Simulation summary

With r2SCAN+rVV10, we obtain for Si₂CGe (#160) (uniaxial strain ε = -3% along [0001]) a cell volume per atom of 14.9 Å3/atom.
With MACE-MPA-0 (machine-learned potential), we obtain for GeSi₂N₄ (#6) (-1.5% biaxial strain parallel to (100)) a cell volume per atom of 11.0 Å3/atom.
In the lab, CuInS2 (I-42d) at ambient pressure shows a volume of 21.04 Å³/atom (diffraction). With PET-MAD-S 1.6 (machine-learned potential), we obtain for CuAu-ordered copper indium disulfide (P = 2 GPa) a cell volume per atom of 20.6 Å3/atom.
Calculations on Sc3Ga2AlN6 (Cm) (+0.8% biaxial strain in the (100) plane) with PBE yield a cell volume per atom of 12.9 Å3/atom.
Experiment gives Ge (Fd-3m) a volume of 22.64 Å³/atom (298 K, diffraction). With PW91, we obtain for simple cubic germanium a cell volume per atom of 20.0 Å3/atom.
With PBEsol, we obtain for Ga5N2Sb3 (Imm2) (at 3 GPa) a cell volume per atom of 17.9 Å3/atom.
Experimentally, unstrained NiSi (Pnma) has a volume of 12.15 Å³/atom (diffraction). With PET-OMat-S (machine-learned potential), we obtain for orthorhombic nickel monosilicide (#62) (-1.6% biaxial strain parallel to (001)) a cell volume per atom of 11.9 Å3/atom.
Experiment gives GaP (F-43m) a volume of 20.24 Å³/atom (diffraction). With PBEsol, we obtain for rock-salt GaP (Fm-3m) a cell volume per atom of 16.5 Å3/atom.